Q: What does r²SCAN with HSE06 band edges give for the Sn vacancy in pyrite-type tin(IV) oxide (remark: further charges may be stable)?
A: The (4+/3+) defect level above the top of the valence band is 1.04 eV, the (4+/3+) defect level below the bottom of the conduction band is 1.53 eV, the (3+/2+) defect level above the top of the valence band is 1.27 eV, the (3+/2+) defect level below the bottom of the conduction band is 1.30 eV, the (2+/0) defect level above the top of the valence band is 1.54 eV and the (2+/0) defect level below the bottom of the conduction band is 1.03 eV.

Experiment gives SrTiO3 (cubic perovskite, Pm-3m) an ionisation energy of 7.5 eV ((001) face, photoelectron spectroscopy).
Q: What does HSE06 give for a (001) slab of tetragonal strontium titanium trioxide (I4/mcm) (SrO termination above TiO2, from the bulk band edges)?
A: The E_vac − E_VBM is 4.45 eV.

In the lab, MgNb2O6 (Pbcn) shows a formation enthalpy of -2576 kJ/mol, or -2.966 eV/atom (powder, DSC heat of reaction of MgO with Nb2O5).
Task: estimate the r²SCAN result for MgNb2O6 (P42/mnm).
Answer: heat of formation -2.96 eV per atom

Task: estimate the r²SCAN result for a (10-10) slab of hexagonal Sr4Zn3F14 (P-62m) (Zn termination above 2 F, from the bulk band edges).
Answer: E_vac − E_VBM 7.48 eV

Task: estimate the r²SCAN+rVV10 with HSE06 band edges result for Rb vacancy in RbTi2Br9 (P2/c) (in equilibrium with the phases into which the crystal would decompose) (remark: further charges may be stable).
Answer: formation energy at the VBM for charge state 0 1.61 eV and formation energy at the VBM for charge state -1 2.38 eV

Q: What does r²SCAN give for CsCl-type YbTl?
A: The nearest-neighbour Yb–Tl distance is 3.29 Å.

Q: What does r²SCAN give for tetragonal Be2TeSe (I-42d)?
A: The nearest-neighbour Be–Se distance is 2.26 Å and the nearest-neighbour Be–Te distance is 2.43 Å.

Task: estimate the r²SCAN result for a disordered solid solution of CaZrxRh1−xO3 (x = 0.75) (Pnma).
Answer: heat of formation -3.16 eV per atom

Q: What does HSE06 give for a N-on-O substitution in hexagonal BaZn(BO3)F (P-6)?
A: The (1+/0) defect level above the top of the valence band is 0.69 eV, the (1+/0) defect level below the bottom of the conduction band is 4.78 eV, the (0/1-) defect level above the top of the valence band is 2.70 eV and the (0/1-) defect level below the bottom of the conduction band is 2.78 eV.

Task: estimate the r²SCAN result for a (001) slab of beta-potassium tetrahydridoborate (2 H termination above KB).
Answer: scalar surface stress ½ Tr f (positive if tensile) 0.2 N/m

Q: What does r²SCAN+rVV10 give for a disordered solid solution of BaAgBi1−xPx (x = 0.767) (P6_3/mmc)?
A: The average nearest-neighbor distance d(Ag–Bi) is 2.85 Å and the average nearest-neighbor distance d(Ag–P) is 2.60 Å.

Q: What does r²SCAN with HSE06 band edges give for Zn on Sc's site in FrSc(SeO4)2 (P-3) (remark: further charges may be stable)?
A: The no. of unpaired e⁻ (charge 0) is 1 and the no. of unpaired e⁻ (charge -1) is 0.00.

Q: What does r²SCAN with HSE06 band edges give for Sn on Mg's site in Cu2MgSnS4 (I-42m) (in the growth that favours it most) (remark: further charges may be stable)?
A: The formation energy at the VBM for charge state +2 is -0.33 eV, the formation energy at the VBM for charge state +1 is 0.25 eV and the formation energy at the VBM for charge state 0 is 1.09 eV.

Task: estimate the r²SCAN+rVV10 with HSE06 band edges result for an interstitial H atom in monoclinic Cd3Te2Se (Cc) (in the growth that favours it most).
Answer: formation energy at the VBM for charge state +1 0.94 eV and formation energy at the VBM for charge state -1 3.31 eV

Task: estimate the r²SCAN result for the (0001) surface of ZnCr3(SO4)6 (R3) (ending in Zn over 3 O).
Answer: work function 8.14 eV

Task: estimate the HSE06 result for a Si-on-S substitution in zinc-blende ZnS (F-43m).
Answer: (4+/3+) defect level above the top of the valence band 0.71 eV, (4+/3+) defect level below the bottom of the conduction band 2.66 eV, (1+/0) defect level above the top of the valence band 1.18 eV, (1+/0) defect level below the bottom of the conduction band 2.19 eV, (0/1-) defect level above the top of the valence band 1.82 eV and (0/1-) defect level below the bottom of the conduction band 1.55 eV